beta-MgH2 (Pa-3) by DFT (PBE) -> volume 9.3 Å³/atom; vs lab value: MgH2 (P42/mnm): volume 10.27 Å³/atom (diffraction)
magnesium titanium boride (MgTiB4) (Pmmm) by SevenNet-0 (machine-learned potential) -> lowest optical phonon at the zone centre (negative if imaginary) 214.4 cm⁻¹